DFT results

When Rb2AgLaCl6 [Fm-3m] (+1.5% biaxial strain in the (110) plane, other dimensions held) is calculated with HSE06@PBE, the calculated VBM–CBM gap is 4.89 eV. We ran PET-OMAD-S (machine-learned potential) on Ge4TaZr5 [P4/m, tetragonal] (remark: without LO-TO splitting) and found that its highest-frequency Γ mode without LO–TO splitting is 263 1/cm. We ran PBEsol on Sc4AgZn2Al [C2/m] (R-3m order) and found that its density of states within about 0.4 eV of the Fermi energy is 0.810 states/eV per atom. When Eu2CN2Cl2 [C2/m] is calculated with PBEsol, the B0 is 49 GPa. We ran HSE06 on H2KO6RbS2 [P1, triclinic] (under uniaxial strain of -3% in the [001] direction) and found that its calculated minimum direct band gap is 6.532 eV, its E_strain is 1.265 meV atom⁻¹ and its σ_uniaxial (tensile > 0) is -0.742 GPa. We ran HSE06 on Al3Co3MoTa [Pmm2, orthorhombic] and found that its density of states within about 0.2 eV of the Fermi energy is 0.280 states/eV per atom, its spin polarization P close to the Fermi level is 32.45 % and its maximum atom-resolved spin moment is 2.084 Bohr magnetons. We ran r²SCAN on Sn3SeTe2 [C2/c] and found that its ρ is 6.236 g cm⁻³, its average nearest-neighbor distance is 3.059 Å, its lattice constant a is 7.633 Å, its lattice parameter b is 13.34 Å, its lattice parameter c is 7.667 Å and its lattice parameter β (conventional cell) is 109.6 degrees. We ran r²SCAN on Hg3MgSe2Te2 [R3m, rhombohedral] and found that its calculated VBM–CBM gap is 0.00 eV. When Ca3Cu2O4Cl2 [I4/mmm] (-1% biaxial strain in the (100) plane) is calculated with LAK, the calculated VBM–CBM gap is 0.00 eV. In experiments on unstrained Ca3Cu2O4Cl2 (I4/mmm), the band gap is 1.4 eV (single crystal, 77 K, scanning tunnelling spectroscopy). We ran rVV10 on C14N2H6SeO [P1, triclinic] and found that its E_f is -0.05 eV per atom. When GeSiY [Cmcm, orthorhombic] is calculated with PBEsol, the frequency of the lowest Γ-point optical mode (negative values denote imaginary frequencies) is 86.11 1/cm. When LiNbO3-type O3SnZn is calculated with HSE06, the calculated minimum direct band gap is 3.030 eV. In experiments on O3SnZn (R3c), the band gap is 3.4 eV.